DFT results

At the PBE+SOC level, NbAlB4 (Pmmm) (+1.2% biaxial strain in the (100) plane) shows a density of states within about 0.2 eV of the Fermi level of 0.227 states/eV per atom. At the DFT-PBE level, BaSc2ZrS4 (C2/m) ((001) plane strained biaxially by +0.75%) shows a density of states within about 0.2 eV of the Fermi level of 0.419 states/eV per atom, an energy relative to the unstrained cell of 0.983 meV/atom and a mean in-plane stress, positive in tension of 0.937 GPa. According to SCAN, Y2NbTe2S (P-3m1) has a density of states within about 0.2 eV of the Fermi level of 0.707 states/eV per atom. At the DFT-PBEsol level, LiScZn4Ge4 (P4mm) shows a density of states within about 0.2 eV of the Fermi level of 0.329 states/eV per atom. At the revPBE level, BaPbRu2O6 (Imm2) shows a density of states within about 0.2 eV of the Fermi level of 0.394 states/eV per atom, a spin polarisation near the Fermi level of -41.07 % and a largest spin moment on one atom of 1.038 μB. According to PBE+D3(BJ), TaSe2 (tantalum diselenide) (P6_3/mmc) has a density of states within about 0.2 eV of the Fermi level of 0.814 states/eV per atom, a Drude plasma energy (mean over directions) of 2.826 eV, a Drude plasma energy (in the basal plane) of 3.341 eV, a Drude plasma energy (along c) of 1.281 eV, a resistivity times mean free path, ρλ (mean over directions) of 17.39 10⁻¹⁶ Ω m² and a resistivity times mean free path, ρλ (in the basal plane) of 12.41 10⁻¹⁶ Ω m². Measurements on it find a plasma energy of 0.746 eV (single crystal, along c, polarised reflectivity). At the rev-vdW-DF2 level, Cu2TlS2 (I4/mmm) shows a density of states within about 0.2 eV of the Fermi level of 0.579 states/eV per atom. At the r²SCAN+rVV10 level, Al2Cu (P4/mmm) shows a density of states within about 0.2 eV of the Fermi level of 0.262 states/eV per atom. At the DFT-r2SCAN level, a sheet of ZrSnSe4 (+0.8% biaxial strain in its plane) shows a density of states within about 0.2 eV of the Fermi level of 0.146 states/eV per atom. According to vdW-DF-C09, NbOS (Cmmm) has a density of states within about 0.2 eV of the Fermi level of 0.529 states/eV per atom. At the rev-vdW-DF2 level, PbSnCTe (R3m) (uniaxially strained by +1% along [11-20]) shows a density of states within about 0.2 eV of the Fermi level of 0.334 states/eV per atom and a uniaxial stress, positive in tension of 0.546 GPa. At the DFT-r2SCAN level, ordered Cd0.5Hg0.5Te (P4/mmm) shows a density of states within about 0.2 eV of the Fermi level of 0.411 states/eV per atom. At the LDA (VWN) level, Co2NiCu (P-6m2) shows a density of states within about 0.2 eV of the Fermi level of 0.985 states/eV per atom, a mean Fermi velocity of 3.011 10⁵ m/s, a spin polarisation near the Fermi level of -65.70 % and a largest spin moment on one atom of 1.670 μB. At the DFT-PBE level, ZrAlB4 (Pmmm) (-1% biaxial strain in the (001) plane) shows a density of states within about 0.2 eV of the Fermi level of 0.153 states/eV per atom, an energy relative to the unstrained cell of 2.908 meV/atom and a mean in-plane stress, positive in tension of -5.014 GPa. At the RPBE level, ZrS2 (Fm-3m) (remark: doubtful) shows a density of states within about 0.2 eV of the Fermi level of 0.138 states/eV per atom. At the DFT-PBE level, ScTaB4 (Pmmm) shows a density of states within about 0.2 eV of the Fermi level of 0.112 states/eV per atom. According to DFT-PBEsol, Co3TeO6 (tricobalt tellurate) (R3) (remark: not the ground state) has a density of states within about 0.2 eV of the Fermi level of 0.921 states/eV per atom, a spin polarisation near the Fermi level of -89.31 % and a largest spin moment on one atom of 2.478 μB. Experimentally, it has an ordered moment of 2.87 μB (for Co, 1.5 K, neutron powder diffraction). At the TPSS level, AlVC2 (P3m1) ((0001) in-plane biaxial strain of +2%, no out-of-plane cell relaxation) shows a density of states within about 0.2 eV of the Fermi level of 0.230 states/eV per atom. According to PW91, PtFe (Pm-3m) (at p = 7.5 GPa) has a density of states within about 0.2 eV of the Fermi level of 1.281 states/eV per atom, a spin polarisation near the Fermi level of -80.66 % and a largest spin moment on one atom of 2.970 μB. Experiment gives PtFe (P4/mmm) an ordered moment of 2.8 μB (for Fe, by neutron diffraction, on a bulk sample). At the revPBE level, Ag7Cd (Cmmm) ((010) plane strained biaxially by +2%) shows a density of states within about 0.2 eV of the Fermi level of 0.258 states/eV per atom. According to DFT-r2SCAN, R8 germanium (R-3) has a density of states within about 0.2 eV of the Fermi level of 0.069 states/eV per atom and an energy relative to the P63/mmc structure of 166.0 meV/atom. According to WC, a 2D sheet of ordered Hf0.5Zr0.5BiBr (biaxially strained in plane by +0.5%) has a density of states within about 0.2 eV of the Fermi level of 0.509 states/eV per atom. At the DFT-r2SCAN level, Ni3Au2Cd3 (Pmmm) ((001) plane strained biaxially by -0.8%) shows a density of states within about 0.2 eV of the Fermi level of 0.373 states/eV per atom, an energy relative to the unstrained cell of 1.041 meV/atom and a mean in-plane stress, positive in tension of -1.304 GPa. According to DFT-r2SCAN, alpha-hafnium has a density of states within about 0.2 eV of the Fermi level of 0.672 states/eV per atom and a mean Fermi velocity of 4.209 10⁵ m/s.